| crystal | space group | case | lab value | theory | remark | result |
|---|---|---|---|---|---|---|
| TiWO₅ | Pm | - | - | PBEsol | - | E_form -2.5 eV per atom |
| B2 TiRu | Pm-3m | -2.4% biaxial strain in the (001) plane | - | PBE | without LO-TO splitting | highest-frequency Γ mode without LO–TO splitting 237 1/cm |
| Al3P2As | Imm2 | - | - | PET-OMAD-S (machine-learned potential) | - | minimum optical phonon frequency ω_min at the Γ point (imaginary modes negative) 102.0 1/cm |
| SrSnN2 | P4/nmm | - | - | PBE | - | mean atomic volume 17 Å^3/atom |
| InSc₃O₆ | Pm | at 4 GPa | - | r²SCAN | - | unit-cell edge length a 5.928 angstrom; unit-cell parameter b 3.428 angstrom; lattice constant c 6.384 angstrom; density 4.654 g/cm3; mean nearest-neighbour (NN) spacing 2.048 angstrom; minimum first-shell coordination distance d_min of O 1.967 angstrom |
| Na3BiSe4 | I-43m | - | - | r²SCAN | - | calculated bandgap energy 0.4 eV |
| AlGaB₂N₄ | Amm2 | -2% uniaxial strain along [001] | - | MACE-MPA-0 (machine-learned potential) | - | mean atomic volume 8 Å^3/atom |
| Heusler AuAgZn₂ | - | - | - | PBE | - | minimum optical phonon frequency ω_min at the Γ point (imaginary modes negative) 89.09 1/cm |
| Pb₄FeRuTa₂O₁₂ | I4/mmm | -2% uniaxial strain along [100] | - | PBEsol | - | net magnetization 0.3 μB per atom |
| hcp Ru | P63/mmc | +2.25% biaxial strain in the (0001) plane, other dimensions held | - | r²SCAN | - | mean nearest-neighbour (NN) spacing 2.667 angstrom; minimum first-shell coordination distance d_min of Ru 2.667 angstrom; maximum first-shell bond length around ruthenium 2.766 angstrom |
| Pb₂HfTiO₆ | Pmm2 | +2.4% biaxial strain in the (100) plane | - | PBE | - | calculated bandgap energy 2.4 eV |
| InB₅N₃As₃ | Cm | - | - | PET-OMAD-S (machine-learned potential) | without LO-TO splitting | highest-frequency Γ mode without LO–TO splitting 1272 1/cm |
| Mn₃Co₂PtGe₆ | Cmmm | - | - | PET-OMat-S (machine-learned potential) | without LO-TO splitting | highest-frequency Γ mode without LO–TO splitting 338 1/cm |
| Ba₂ZrTiO₆ | Fm3̄m | - | - | PBE | - | E_form -3.2 eV per atom |
| TiTaO4 | P-4m2 | - | - | LDA | - | mean density of states in a window of roughly ±0.2 eV centred on EF 0.770 states/eV per atom; spin polarization P close to the Fermi level 69.61 %; largest atomic spin magnetic moment 0.602 μB |
| cubic zirconium(IV) oxide | - | at 12 GPa | ZrO2 (monoclinic, P21/c) at ambient pressure: highest zone-centre phonon = 753 cm⁻¹ (powder, Raman spectroscopy) | rigid-ion Morse (force field) | without LO-TO splitting | highest-frequency Γ mode without LO–TO splitting 755 1/cm |
| La₂ScAlO₆ | Fm3̄m | - | - | MACE-MPA-0 (machine-learned potential) | - | G_Hill 90.94 GPa; Young's modulus (Voigt–Reuss–Hill average) 233.2 GPa; elastic stiffness constant C11 327.5 GPa; elastic stiffness constant C12 104.3 GPa; elastic stiffness constant C44 79.30 GPa; ν (Hill average) 0.282 |
| Mg₂BiVN₄ | I4̄m2 | - | - | PBE | - | E_form -0.3 eV per atom |
| manganese diboride | P6/mmm | +2.25% biaxial strain in the (0001) plane, other dimensions held | - | PBEsol | doubtful | elastic strain energy 15.19 meV atom⁻¹ |
| Pd3Au3Ge2 | R-3m | at 4 GPa | - | PBE | - | mean density of states in a window of roughly ±0.2 eV centred on EF 0.398 states/eV per atom |
| HfZrN2 | C2/m | - | - | MACE-MPA-0 (machine-learned potential) | - | G_Hill 129.9 GPa; Young's modulus (Voigt–Reuss–Hill average) 334.5 GPa; ν (Hill average) 0.288; longitudinal sound speed in the polycrystalline material 6.493 km s⁻¹; aggregate shear-wave velocity VS 3.543 km s⁻¹; ΘD (elastic) 514.6 K |
| InGa₂AlSb₄ | R3m | - | - | PBEsol | - | E_form -0.1 eV per atom |
| Sr₂ScNbO₆ | Amm2 | +3% biaxial strain in the (010) plane, other dimensions held | - | PBEsol | - | mean nearest-neighbour (NN) spacing 2.099 angstrom; minimum first-shell coordination distance d_min of O 1.893 angstrom; maximum first-shell bond length around oxygen 2.240 angstrom |
| RuNiPd | Fmm2 | - | - | PBE | - | density 10.73 g/cm3; mean nearest-neighbour (NN) spacing 2.531 angstrom; unit-cell edge length a 2.725 angstrom; unit-cell parameter b 4.509 angstrom; lattice constant c 13.41 angstrom; ⟨dNN⟩ (Pd site, 14-fold coordination) 2.830 angstrom |